Calculated properties

r²SCAN predicts that SnGe3Se2Te2 (space group Pm) has a calculated E_gap of 0.65 eV.
PBE predicts that Re3Mn3Pt2 (space group P-6m2) has a calculated E_gap of 0.00 eV.
LDA predicts that In3AlSb2As2 (space group C2) has a calculated E_gap of 0.00 eV.
HSE06 gives HfZrSi2O8 (space group C222) (keeping the HfZrTi2O8 lattice) a calculated E_gap of 5.02 eV.
PBE+D3(BJ) gives AlTaSe4 (space group P2/m) a calculated E_gap of 0.00 eV.
PBEsol predicts that ordered Si0.5Sn0.5 (space group P3m1) (remark: doubtful: the gap is so narrow that the bands may be crossed or inverted) has a calculated E_gap of 0.04 eV.
GW (G0W0@PBE) gives Mg2ZnO3 (space group P-3m1) (uniaxially strained by +2% along [0001]) a calculated E_gap of 4.67 eV.
PBE gives In2GaAsSb2 (space group P3m1) (uniaxially strained by +2% along [1-100]) a calculated E_gap of 0.00 eV.
PBE gives Ga6AlAs6Sb (space group Cm) a calculated E_gap of 0.29 eV.
PBEsol gives LaNiHgSi (space group Cmmm) a calculated E_gap of 0.00 eV.
rev-vdW-DF2 gives Ti2NbAl5 (space group Pmm2) a calculated E_gap of 0.00 eV.
PBE0@PBE predicts that ordered In0.25Ga0.75N (space group P3m1) has a calculated E_gap of 2.08 eV. Measurements on In0.25Ga0.75N (alloy, wurtzite, P63mc) find a band gap of 2.71 eV (film, spectroscopic ellipsometry).
r²SCAN+D3(BJ) predicts that hcp Ag (space group P63/mmc) (+1.5% biaxial strain in the (11-20) plane, other dimensions held) has a calculated E_gap of 0.00 eV. When unstrained Ag (phase not stated) is measured, the band gap is 0 eV (a metal, no gap).
SCAN predicts that zinc germanium dinitride (space group R-3m) has a calculated E_gap of 1.00 eV. As measured, ZnGeN2 (Pna21) has a band gap of 3.2 eV (powder, diffuse reflectance at room temperature).
HSE06 predicts that Al4Sb3As (space group P-43m) has a calculated E_gap of 1.37 eV.
revPBE gives LaYAl2O6 (space group R32) (uniaxially strained by +1.2% along [0001]) a calculated E_gap of 4.65 eV.
PBE+rVV10L predicts that Mo3CrN4 (space group P-3m1) has a calculated E_gap of 0.00 eV.
PBE predicts that ordered In0.5Ga0.5As (space group R-3m) (+1.6% (0001) biaxial strain) has a calculated E_gap of 0.00 eV. Measurements on unstrained In0.5Ga0.5As (alloy, F-43m) find a band gap of 0.75 eV.
PBEsol gives Zn2ZrTiO6 (space group C2/m) a calculated E_gap of 2.16 eV.
HSE06 gives ordered Ga0.875Al0.125N (space group Cm) a calculated E_gap of 3.48 eV.
B3PW91 predicts that CdI2-type hafnium(IV) selenide (+2.25% shear deformation between [11-20] and [0001]) (remark: doubtful: the step to a band edge, which was taken from another method's bands, may not hold here) has a calculated E_gap of 1.41 eV. Experiment gives unstrained HfSe2 (P-3m1) a band gap of 1.13 eV.
HSE06@PBE gives HfZr2SiO8 (space group C2/m) (uniaxially strained by -1% along [100]) a calculated E_gap of 4.47 eV.
revPBE predicts that magnesium monoxide has a calculated E_gap of 4.62 eV. Experiment gives it a band gap of 7.7 eV (approximate).
HSE06@PBE gives In4TeSe2S (space group P3m1) a calculated E_gap of 0.59 eV.
PBE gives cubic perovskite caesium lead bromide a calculated E_gap of 1.79 eV.
HSE06@PBE predicts that K2HgO2 (space group I4/mmm) has a calculated E_gap of 3.57 eV.
HSE06@PBE predicts that ordered AlSb0.5P0.5 (space group R3m) has a calculated E_gap of 1.06 eV.
HSE06@PBE predicts that ordered MoSe0.5Te1.5 (space group P3m1) (uniaxially strained by -2% along [0001]) has a calculated E_gap of 0.91 eV.
MS2 gives Li2ScYS4 (space group C2/m) a calculated E_gap of 2.10 eV.
r²SCAN gives ordered Ta0.5Nb0.5N (space group P-62m) a calculated E_gap of 0.00 eV.
HSE06@PBE gives GeSi2O6 (space group C2) (keeping the SnSi2O6 lattice) a calculated E_gap of 6.21 eV.
LAK gives YAlSe3 (space group R32) a calculated E_gap of 1.69 eV.